Task: estimate the PBEsol result for wurtzite InP (P63mc).
Answer: lowest optical phonon at the zone centre (negative if imaginary) 50.00 cm⁻¹

Q: What does r2SCAN give for TiFe (Pm-3m)?
A: The volume is 12.7 Å³/atom.
Experiment gives it a volume of 13.18 Å³/atom (diffraction).

Task: estimate the revPBE+D3(BJ) result for zinc-blende CdTe (F-43m) (-1.5% biaxial strain in the (001) plane).
Answer: volume 33.9 Å³/atom
Measurements on unstrained CdTe (F-43m) find a volume of 34.01 Å³/atom (diffraction).

Task: estimate the LDA result for ordered Sr0.5Ca0.5Te (P4/mmm).
Answer: shear modulus (Hill average) 25.05 GPa, Young's modulus (Hill average) 62.53 GPa, highest zone-centre vibration of the computed cell 154.8 cm⁻¹, energy of mixing from SrTe and CaTe in the Fm-3m structure 22.68 meV/atom, Poisson's ratio (Hill average) 0.248 and longitudinal speed of sound in a polycrystal 3.921 km/s